Within DFT-r2SCAN, Fe2SeS3 (R-3) is found to have an average volume per atom of 13.9 Å3/atom. AlCsH2 (Cmcm) was studied in DFT-r2SCAN, where its average volume per atom equals 23.9 Å3/atom. RbI2Cl (P2_13) was studied in r2SCAN+rVV10, where its average volume per atom equals 39.3 Å3/atom. BiAgYb (P6_3mc) was studied in r2SCAN+rVV10, where its average volume per atom equals 25.4 Å3/atom. arsenic (I4/mcm) was studied in DFT-PBE, where its average volume per atom equals 21.4 Å3/atom. Measurements on As (R-3m) find a volume of 21.53 Å³/atom (diffraction). Within DFT-r2SCAN, Sn5Li2 (P4/mbm) is found to have an average volume per atom of 23.5 Å3/atom. When it is measured, the volume is 23.56 Å³/atom (diffraction). Within DFT-r2SCAN, Ba3SrTa2O9 (P63/mmc) is found to have an average volume per atom of 16.6 Å3/atom. Measurements on Ba3SrTa2O9 (P63/mmc) find a volume of 16.34 Å³/atom (diffraction). Within r2SCAN+U, FeSr2O3Cl (I4mm) is found to have an average volume per atom of 17.2 Å3/atom. As measured, FeSr2O3Cl (P4/nmm) has a volume of 15.72 Å³/atom (diffraction). Pt5Si2 (R-3m) was studied in DFT-r2SCAN, where its average volume per atom equals 15.8 Å3/atom. potassium sodium hexafluorosilicate (F-43m) was studied in DFT-PBE, where its average volume per atom equals 14.8 Å3/atom. Experimentally, KNaSiF6 (Pnma) has a volume of 13.94 Å³/atom (diffraction). Within DFT-r2SCAN, InBa2BS5 (Pmc2_1) is found to have an average volume per atom of 26.3 Å3/atom. K3VO4 (I-42m) (no spin) was studied in DFT-PBE, where its average volume per atom equals 19.4 Å3/atom. Experimentally, K3VO4 (I-42m) has a volume of 17.82 Å³/atom (diffraction). Within r2SCAN+rVV10, BeLiNaO2 (Pbcm) is found to have an average volume per atom of 8.8 Å3/atom. Within r2SCAN+U, Co2RbF7 (P2/c) is found to have an average volume per atom of 13.8 Å3/atom. Within r2SCAN+rVV10, TlHg2CsAs2 (P-3m1) is found to have an average volume per atom of 30.8 Å3/atom. CrFeLiF6 (P4_2nm) was studied in DFT-PBE, where its average volume per atom equals 11.5 Å3/atom. Within r2SCAN+U, Fe2GeO5 (P1) is found to have an average volume per atom of 10.2 Å3/atom. Within DFT-r2SCAN, Ac4N2S3 (C2/m) is found to have an average volume per atom of 28.2 Å3/atom. Sn2AlZr5 (I4/mcm) was studied in DFT-r2SCAN, where its average volume per atom equals 21.8 Å3/atom. Within r2SCAN+U+rVV10, VPO4·2H2O (P2_1/c) is found to have an average volume per atom of 9.3 Å3/atom. Na2MgH4 (I4/mmm) was studied in r2SCAN+rVV10, where its average volume per atom equals 12.0 Å3/atom. WVCsCl7 (P4_2/mmc) was studied in r2SCAN+rVV10, where its average volume per atom equals 24.8 Å3/atom. Within r2SCAN+U, CoMnVO4 (Imma) is found to have an average volume per atom of 10.9 Å3/atom. Rh2Sn (Pnma) was studied in DFT-PBE, where its average volume per atom equals 16.1 Å3/atom. Experiment gives Rh2Sn (Pnma) a volume of 15.94 Å³/atom (diffraction). Within r2SCANh, lead metastannate (R3m) is found to have an average volume per atom of 13.7 Å3/atom. As measured, PbSnO3 (Fd-3m) has a volume of 15.39 Å³/atom (diffraction). Within r2SCAN+rVV10, BiBa4KP2 (Cmcm) is found to have an average volume per atom of 38.2 Å3/atom. Within DFT-r2SCAN, Li5Cu9S9 (P3m1) is found to have an average volume per atom of 15.4 Å3/atom. Cs2NaLuF6 (Fm-3m) was studied in DFT-PBE, where its average volume per atom equals 19.2 Å3/atom. Al3FeO6 (R32) was studied in r2SCAN+U, where its average volume per atom equals 8.9 Å3/atom. Within DFT-r2SCAN, TaB4 (C2/m) (no spin) is found to have an average volume per atom of 8.2 Å3/atom. Within DFT-r2SCAN, titanium dioxide (C2) is found to have an average volume per atom of 14.5 Å3/atom. In the lab, TiO2 (P42/mnm) shows a volume of 10.41 Å³/atom (diffraction). Within DFT-r2SCAN, calcium sulfate (P4_2nm) (non-spin-polarized) is found to have an average volume per atom of 16.1 Å3/atom. In the lab, CaSO4 (Cmcm) shows a volume of 12.63 Å³/atom (diffraction).